Q: What does DFT-r2SCAN give for ordered Mg₀.₅Zn₀.₅O (space group R3m) (at 4 GPa)?
A: The theoretical bandgap is 2.3 eV.
When Mg0.5Zn0.5O (alloy, P63mc) is measured, the band gap is 4.5 eV (film).

Q: What does DFT-HSE06 give for InGa2PSb2 (space group I-4m2) (on the lattice of InGa2PAs2)?
A: The theoretical bandgap is 0.8 eV.

Q: What does PET-OMat-S (machine-learned potential) give for Al₂Se₃ (aluminium selenide) (space group R3̄c)?
A: The softest optical mode frequency at q = 0 (negative if unstable) is 105.1 cm-1.

Task: estimate the r2SCAN0 result for InAlAsSb (space group Pmm2) (-3.6% equibiaxial strain in (100)).
Answer: theoretical lowest direct band-gap energy E_dir 1.799 eV

Task: estimate the DFT-PBEsol result for Sc₆CuAuIn₄ (space group I4/mmm) (-1.5% equibiaxial strain in (001)).
Answer: softest optical mode frequency at q = 0 (negative if unstable) 32.22 cm-1

Q: What does r2SCAN+SOC give for Ru₇Rh₂ (space group P3̄1m)?
A: The average DOS within approximately ±0.2 eV of the Fermi level is 0.979 states/eV per atom.

Task: estimate the r2SCAN+D3(BJ)-ATM result for Nb2SbAu9 (space group P-3m1) (remark: doubtful: a missing or small moment may come from starting with too little spin, or none).
Answer: average DOS within approximately ±0.4 eV of the Fermi level 0.839 states/eV per atom

Q: What does EAM (force field) give for Ni₂Cu₂Al (space group I4/mmm) (+2% equibiaxial strain in (001), other strain components zero) (remark: without LO-TO splitting)?
A: The top zone-centre optical mode is 262 cm-1.

Q: What does rev-vdW-DF2 give for Sc₂ZnCdSn₂ (space group Amm2)?
A: The average DOS within approximately ±0.4 eV of the Fermi level is 0.455 states/eV per atom.

Q: What does rSCAN give for MgAs2 (space group I4122)?
A: The ΔHf is -0.4 eV atom⁻¹.

Task: estimate the DFT-PBEsol result for Ag₃P (trisilver phosphide) (space group Pmmn) (remark: without LO-TO splitting).
Answer: top zone-centre optical mode 190 cm-1

Task: estimate the DFT-PBEsol result for SnHg₄Se₅ (space group I4̄).
Answer: ΔHf -0.2 eV atom⁻¹

Task: estimate the DFT-r2SCAN result for Mg₂Cd₂SeS₃ (space group P1).
Answer: density ρ 3.859 g/cc, average distance from each atom to its closest neighbor 2.487 Å, unit-cell edge length a 3.958 Å, b-axis lattice constant 6.404 Å, lattice constant c 7.826 Å and mean separation ⟨d⟩ between sulfur and its 4 closest neighbors 2.514 Å

Q: What does PET-OMAD-S (machine-learned potential) give for MgSnS₃ (space group Pnma)?
A: The softest optical mode frequency at q = 0 (negative if unstable) is -93.09 cm-1.

Task: estimate the DFT-r2SCAN result for Cu2CdGeSSe3 (space group Cm) (at 1 GPa).
Answer: longest S bond length in the first coordination shell 2.558 Å and volumetric strain -1.445 %

Task: estimate the SevenNet-0 (machine-learned potential) result for Mg2Sc2Cu (space group I4/mmm) (-1.5% uniaxial strain along [100]).
Answer: cell volume per atom 21 Å3/atom

Q: What does RPA@r2SCAN give for BaSrSn (space group F4̄3m)?
A: The ΔHf is -0.7 eV atom⁻¹.

Q: What does DFT-HSE06 give for Ni₂BiPO₇ (space group Cm) (in the Ni₂VPO₇ lattice) (remark: without LO-TO splitting)?
A: The top zone-centre optical mode is 1204 cm-1.

Q: What does DFT-PBEsol give for TiRu₂Ge (space group P4/mmm)?
A: The ΔHf is -0.6 eV atom⁻¹.

Q: What does DFT-PBEsol give for CaLaZn (space group I4mm)?
A: The Debye temperature (elastic) is 229.3 K.

Task: estimate the DFT-PBEsol result for SrNiCu2 (space group R3m).
Answer: ρ × λ (directional average) 13.67 10⁻¹⁶ Ω m², ρ0λ within the basal plane 11.24 10⁻¹⁶ Ω m², ρ0λ along c 24.05 10⁻¹⁶ Ω m², Poisson's ratio (Hill) 0.304, longitudinal wave velocity of the polycrystalline aggregate 4.252 km s⁻¹ and transverse wave speed cT in a polycrystalline solid 2.255 km s⁻¹

Task: estimate the r2SCAN+SOC result for VPtGe (space group P21/m) (+1.5% biaxial strain in the (100) plane).
Answer: average DOS within approximately ±0.2 eV of the Fermi level 0.524 states/eV per atom

Q: What does r2SCANh give for Hf2SnSSe5 (space group Cm) (+2% uniaxial strain along [010])?
A: The theoretical bandgap is 0.7 eV.

Q: What does DFT-PBEsol give for YZrSnC (space group P63mc) (remark: without LO-TO splitting)?
A: The top zone-centre optical mode is 503 cm-1.

Q: What does r2SCAN+rVV10 give for MnS2 (space group R-3m)?
A: The cell volume per atom is 19 Å3/atom.
In experiments on MnS2 (Pa-3), the volume is 18.76 Å³/atom (diffraction).

Q: What does DFT-HSE06 give for Zn₂HfO₄ (space group C2/m) (+1% equibiaxial strain in (010))?
A: The cell volume per atom is 13 Å3/atom.

Q: What does SCAN+rVV10 give for Ga₃SbN₃As (space group P3m1)?
A: The ΔHf is -0.3 eV atom⁻¹.

Q: What does DD-RSH-CAM give for LiO (lithium peroxide) (space group P4₂/mnm) (at 20 GPa)?
A: The theoretical lowest direct band-gap energy E_dir is 9.057 eV.
In experiments on LiO (P63/mmc) at ambient pressure, the optical gap is 3.0 eV (powder, 295 K, UV/Vis diffuse reflectance).

Q: What does DFT-PBEsol give for CaBe₂As₂ (space group P3̄m1)?
A: The bulk modulus B0 is 75 GPa.

Task: estimate the SevenNet-l3i5 (machine-learned potential) result for In2Al2Sb3As (space group P-4m2).
Answer: elastic stiffness constant C44 20.00 GPa, Poisson's ratio (Hill) 0.333, calculated Vickers hardness (empirical relation) 2.543 GPa, longitudinal wave velocity of the polycrystalline aggregate 3.766 km s⁻¹, transverse wave speed cT in a polycrystalline solid 1.884 km s⁻¹ and Debye temperature (elastic) 198.9 K

Task: estimate the DFT-HSE06 result for ScRuNiGa (space group F4̄3m).
Answer: softest optical mode frequency at q = 0 (negative if unstable) 192.5 cm-1

Q: What does DFT-r2SCAN give for Pd2Ni (space group I4/mmm) (+1% uniaxial strain along [001])?
A: The ⟨ε⊥⟩ is -0.409 %.